DFT results

Q: What does PBE give for Mg2SSe (P-4m2)?
A: The volume is 24.9 Å³ per atom.

In the lab, GaMo4Se8 (F-43m) shows a volume of 20.20 Å³/atom (100 K, diffraction).
Q: What does PBEsol give for GaMo4Se8 (F-43m, cubic)?
A: The volume is 20.0 Å³ per atom.

Task: estimate the PBE result for GeSiV (I4mm, tetragonal).
Answer: volume 13.9 Å³ per atom

Q: What does PET-OMat-S (machine-learned potential) give for Ag4Li2PbZn (R-3m, rhombohedral) ((0001) plane strained biaxially by -2.4%)?
A: The volume is 17.6 Å³ per atom.

Task: estimate the AM05 result for ordered Ta0.5Nb0.5MoP2 (P3m1, trigonal).
Answer: volume 14.7 Å³ per atom

Q: What does PBEsol give for CoH2Zr (Cmmm, orthorhombic)?
A: The volume is 8.5 Å³ per atom.

Q: What does PBE give for AsMn3P2Ru3 (P-62m, hexagonal)?
A: The volume is 13.9 Å³ per atom.

Q: What does GFN1-xTB (tight binding) give for ordered Ga0.75Al0.25As (Cm, monoclinic) (Cm-ordered, unlike-pair fraction 46%)?
A: The volume is 23.4 Å³ per atom.

Q: What does PBE give for C3HfNb2 (C2/m, monoclinic)?
A: The volume is 11.6 Å³ per atom.

Task: estimate the PET-OMat-S (machine-learned potential) result for ordered Ba0.5Sr0.5WO4 (I-4, tetragonal).
Answer: volume 16.5 Å³ per atom

Q: What does WC give for GeSiTaTi (Pmmm, orthorhombic)?
A: The volume is 15.6 Å³ per atom.

Q: What does vdW-DF-C09 give for WTaO4 (P-6m2)?
A: The volume is 11.7 Å³ per atom.

Task: estimate the PBE result for CoPtCu (P3m1).
Answer: volume 13.2 Å³ per atom

In experiments on Pd2Si (P-62m), the volume is 13.94 Å³/atom (diffraction).
Q: What does rev-vdW-DF2 give for dipalladium silicide (P6_3/mmc, hexagonal)?
A: The volume is 14.2 Å³ per atom.

As measured, unstrained AlN (P63mc) has a volume of 10.43 Å³/atom (diffraction).
Task: estimate the MEAM (force field) result for wurtzite aluminium nitride (+1.6% [11-20] uniaxial strain).
Answer: volume 10.5 Å³ per atom

Task: estimate the LDA result for LaY4N5 (R-3m).
Answer: volume 14.7 Å³ per atom

Q: What does PET-OMAD-S (machine-learned potential) give for ordered InP0.2As0.8 (R3m, rhombohedral)?
A: The volume is 27.7 Å³ per atom.

Q: What does PBE give for Fe4Co (Fmmm) (-2% uniaxial strain along [010])?
A: The volume is 11.4 Å³ per atom.

Q: What does GFN1-xTB (tight binding) give for ordered Hf0.2Ti0.8N (Immm, orthorhombic) (P = 2 GPa)?
A: The volume is 9.3 Å³ per atom.

Q: What does GFN1-xTB (tight binding) give for ordered W0.25Mo0.75S1.75Se0.25 (P3m1, trigonal) ((0001) plane strained biaxially by -1%) (remark: doubtful: it relaxed to a cell whose proportions differ from the given one's by over 8%)?
A: The volume is 17.5 Å³ per atom.

Q: What does PBE+D3(BJ) give for ZrHfSe4 (P-3m1)?
A: The volume is 24.3 Å³ per atom.

Q: What does MACE-MPA-0 (machine-learned potential) give for Co2HfPt2 (I4/mmm, tetragonal)?
A: The volume is 15.8 Å³ per atom.

Experimentally, unstrained Al2O5Si (P-1) has a volume of 9.17 Å³/atom (298 K, diffraction).
Q: What does PET-MAD-S 1.6 (machine-learned potential) give for kyanite (Al2O5Si) (+1% [001] uniaxial strain)?
A: The volume is 9.2 Å³ per atom.

Measurements on unstrained ZnSe (P63mc) find a volume of 22.39 Å³/atom (diffraction).
Task: estimate the Stillinger-Weber (force field) result for wurtzite ZnSe (P63mc) (-1% biaxial strain in the (0001) plane).
Answer: volume 22.5 Å³ per atom